Task: estimate the DFT (r2SCAN) result for CsInI2 in P-3m1.
Answer: conduction-band effective mass 0.42 mₑ

Q: What does DFT (r2SCAN) give for N substituting for O (next to 1 Nb and 2 W) in WNbO4 in Cmmm (25% N)?
A: The density of states within about 0.4 eV of the Fermi energy is 0.510 states/eV per atom.

Q: What does DFT (PBEsol) give for the (001) surface of Ti3Sn in Cmcm (4.7 Å film)?
A: The average nearest-neighbor distance ⟨dNN⟩ is 2.705 Å, the film thickness t from the outermost nuclear positions is 2.975 Å and the shortest interatomic distance d_min is 2.639 Å.

Task: estimate the DFT (PBEsol) result for HfTi₃N₂ in Amm2.
Answer: density of states within about 0.2 eV of the Fermi energy 0.472 states/eV per atom

Q: What does DFT (PBE) give for Ge4S2SeTe in Pm (remark: doubtful: the gap is so narrow that the bands may be inverted)?
A: The orientationally averaged effective hole mass (harmonic average) is 0.203 mₑ.

Task: estimate the DFT (PBE) result for KNiS₂ in C2/c.
Answer: density of states within about 0.2 eV of the Fermi energy 0.625 states/eV per atom

When ZnS (P63mc) is measured, the volume is 19.81 Å³/atom (4-layer polytype, diffraction).
Task: estimate the DFT (PBE) result for 4H-ZnS in P63mc.
Answer: mean atomic volume 20.2 Å^3/atom

Q: What does r2SCAN+D3(BJ) give for a two-dimensional (2D) nanosheet of indium monotelluride in P6̄m2 (2 ML)?
A: The ionisation energy is 5.30 eV.

In experiments on GaP0.5As0.5 (alloy, F-43m), the smallest direct gap is 2.04 eV (polycrystal, 1e+17 carriers per cm³, 300 K, electroreflectance).
Task: estimate the HSE06@PBE result for a (112̄0)-oriented surface of CuPt-ordered Ga₂PAs (film thickness 4.0 Å).
Answer: calculated minimum direct band gap 2.605 eV

Q: What does DFT (PBEsol) give for a (0001)-oriented surface of CoAlO₃ in R3̄ (film thickness 12.9 Å)?
A: The conduction band minimum below the vacuum level is 5.10 eV.

Task: estimate the BLYP result for a (112̄0)-oriented surface of PbCdSSe in R3m (film thickness 10.6 Å) (remark: doubtful: it includes the strain energy of another functional's geometry).
Answer: E_surf 0.20 J m⁻²

Q: What does PBE+D3(BJ) give for a neutral Vac_{Te} center (next to 3 Sb) in BiSbTe₃ in R3m (35-atom supercell)?
A: The average displacement of first-nearest-neighbor atoms away from the defect site is -0.123 Å and the maximum displacement of a host atom from its unrelaxed position is 0.135 Å.

Task: estimate the r2SCAN+rVV10 result for Hf₄TiSnS₁₂ in P1̄.
Answer: conduction-band effective mass 0.70 mₑ

Task: estimate the DFT (PBEsol) result for BiSi₃ in Im3̄m.
Answer: mean atomic volume 20.4 Å^3/atom

Task: estimate the DFT (PBEsol) result for a (101) surface slab of hafnium dioxide (thickness ~9 Å, S replacing the outermost O atoms).
Answer: ionisation energy 7.01 eV

Q: What does DFT (LDA) give for a (101̄0)-oriented surface of MgScPtSi in P6₃mc (film thickness 3.7 Å) (remark: doubtful: it includes the strain energy of another functional's geometry)?
A: The E_surf is 1.90 J m⁻².

Q: What does DFT (PBE) give for a Pt_{Co} center (next to 6 Co, 3 Mo and 3 W) in WMo₃Co₄ in P6̄m2 (25% Pt-doped)?
A: The lattice parameter a is 2.737 Å, the unit-cell edge length c is 17.14 Å, the mean distance between the dopant and its 12 nearest neighbours is 2.776 Å and the change in average atomic volume is 4.380 %.

Q: What does DFT (r2SCAN) give for a neutral Vac_{N} center (site 1 of 2) in Hf₄CN₃ in Cmmm (supercell size: 32 atoms, reference: pure elements)?
A: The defect formation enthalpy ΔHf is 3.48 eV.

Q: What does DFT (PBE) give for ZrAs2S6 in P42/m?
A: The ρ_calc is 2.741 g/cm^3, the average nearest-neighbor distance ⟨dNN⟩ is 2.220 Å, the lattice parameter a is 7.373 Å, the unit-cell edge length c is 9.660 Å and the mean bond length at the As site for 4-fold coordination is 2.281 Å.

Q: What does PET-OMAD-S (machine-learned potential) give for a (101̄0)-oriented surface of wurtzite cadmium telluride in P6₃mc (film thickness 15.9 Å)?
A: The E_surf is 0.23 J m⁻².

Q: What does DFT (PBEsol) give for a (0 1 0)-oriented surface of GaAlB₂N₄ in Cm (film thickness 4.2 Å)?
A: The E_surf is 1.61 J m⁻².

Task: estimate the DFT (PBE) result for a two-dimensional (2D) nanosheet of WMoS₂Se₂ in Pm (1 monolayer).
Answer: orientationally averaged effective hole mass (harmonic average) 0.484 mₑ

Q: What does DFT (PBE) give for a P_{B} center in MoB-type tungsten monoboride (6.25% P-doped)?
A: The density of states within about 0.4 eV of the Fermi energy is 0.348 states/eV per atom.

Experiment gives Fe (δ, Im-3m) a mean surface energy of 2.08 J/m² (polycrystal).
Q: What does EAM (force field) give for a (0 0 1)-oriented surface of iron in Fm3̄m (film thickness 18.7 Å)?
A: The E_surf is 1.57 J m⁻².